Simulation summary

B20 NiSi [P213] by DFT-PBE (remark: without LO-TO splitting) => top optical phonon 367 cm-1; vs expt.: NiSi (Pnma): highest zone-centre phonon 398 cm⁻¹ (film, Raman scattering at room temperature)
InGaSbAs [R3m] by PET-OMat-S (machine-learned potential) => energy of formation -0.15 eV/atom
Sc3In2N5 [I4/mmm], +0.75% biaxial strain in the (110) plane by DFT-PBEsol => strain normal to the (110) plane -0.512 %
GeWO5 [Pmm2], on the lattice of SnWO5 by DFT-PBE (remark: doubtful) => density of states within about 0.4 eV of the Fermi level 0.130 states/eV per atom
Hf3V2Se8Te2 [#156] by DFT (LDA) (remark: doubtful: it includes the strain energy of another functional's geometry) => energy of formation -0.91 eV/atom
27R-silicon carbide, -0.8% uniaxial deformation along [11-20] by Vashishta (force field) => volume 10.3 Å³/atom; vs expt.: unstrained SiC (27-layer polytype, R3m): volume 10.34 Å³/atom (diffraction)
B2 MnZn [Pm-3m], -1.6% biaxial strain in the (001) plane by MACE-MPA-0 (machine-learned potential) => highest zone-centre vibration of the computed cell 226.7 cm⁻¹, energy relative to the unstrained cell -0.271 meV/atom, mean in-plane stress, positive in tension 0.345 GPa
ScGe2SbTe5 [#156], +1.6% uniaxial deformation along [1-100] by DFT (LDA) => volume 28.2 Å³/atom